tetragonal La2Zn2PSbO2 (P4mm), under uniaxial strain of +3% in the [100] direction, other dimensions fixed by PBEsol (remark: doubtful) -> lowest zone-centre optic mode frequency (negative when imaginary) 53.64 cm-1
cubic RuRhP (F-43m) by optB88-vdW -> atomic volume 14.5 Å^3/atom
hexagonal BaNiO3 (P63mc), [1-100] axis strained uniaxially by +1.6% by r2SCAN (remark: doubtful) -> theoretical VBM–CBM gap 1.67 eV
2H-TaS2, under uniaxial strain of +3% in the [1-100] direction, other dimensions fixed by rev-vdW-DF2 (remark: without LO-TO splitting) -> highest-frequency Γ mode without LO–TO splitting 391 cm-1 [experiment: unstrained TaS2 (2H, P63/mmc): highest zone-centre phonon 404 cm⁻¹ (single crystal, 300 K, Raman spectroscopy)]